Computed values

scandium chromite (space group Pnma, No. 62) by r2SCAN+U and HSE06 → static relative permittivity 19.3
Zn(NO3)2·2H2O (space group P2_1/c, No. 14) by r2SCAN and r2SCAN+rVV10 → static relative permittivity 5.8
ramsdellite-type titanium(IV) oxide by r2SCAN → static relative permittivity 54.0 [experimental value: TiO2 (phase not stated): static permittivity = 90 (ceramic, 293 K)]
Ag2AsO6V (space group P-1, No. 2) by r2SCAN → static relative permittivity 16.7
ZnMnAl4Se8 (space group P-4) by r2SCAN+rVV10 and HSE06 → static relative permittivity 8.0
Cu2O4Sc (space group I4_1/a, No. 88) by r2SCAN and PBEsol+U → static relative permittivity 17.2
MgSe2Zn (space group Pnma, No. 62) by r2SCAN and r2SCAN+rVV10 → static relative permittivity 6.9
MnMo2S4 (space group C2/m, No. 12) by r2SCAN and HSE06 → static relative permittivity 16.0
FGd4Na5O16Si4 (space group I-4, No. 82) by r2SCAN and HSE06 → static relative permittivity 12.0
La2O6RhY (space group P2_1/c, No. 14) by r2SCAN → static relative permittivity 21.8
dicopper oxide (space group I4_1/amd, No. 141) by r2SCAN → static relative permittivity 19.9 [experimental value: Cu2O (cuprite, Pn-3m): static permittivity = 7.1]
double perovskite GdO6SbSr2 by r2SCAN and HSE06 → static relative permittivity 17.0 [experimental value: GdO6SbSr2 (tetragonal): static permittivity = 10.9 (at 1 MHz)]
LaIrF6 (space group Fm-3m) by r2SCAN (remark: has imaginary modes) → static relative permittivity 4.9
picromerite (K2Mg(SO4)2·6H2O) by r2SCAN → static relative permittivity 5.2
CoF6Pd (space group R-3, No. 148) by r2SCAN+U and HSE06 → static relative permittivity 5.6
Zn2SiS4 (space group I-42m) by r2SCAN → static relative permittivity 8.0
Cs2F6KTi (space group Immm, No. 71) by r2SCAN+U and HSE06 → static relative permittivity 7.5
Rb3NpO4(OH)2·3H2O (space group C2/c, No. 15) by r2SCAN → static relative permittivity 7.3
Ag4Ge2HgS7 (space group Cc, No. 9) by r2SCAN → static relative permittivity 13.4
BiAlF6 (space group R-3) by r2SCAN → static relative permittivity 9.0
AgBa2F8 (space group Immm, No. 71) by r2SCAN and HSE06 → static relative permittivity 7.8
spinel mercury thioindate by r2SCAN → static relative permittivity 18.0
CrF6In2 (space group P-1, No. 2) by r2SCAN+U and HSE06 → static relative permittivity 10.0
NbO4V (space group P2/c, No. 13) by r2SCAN+U and HSE06 → static relative permittivity 25.7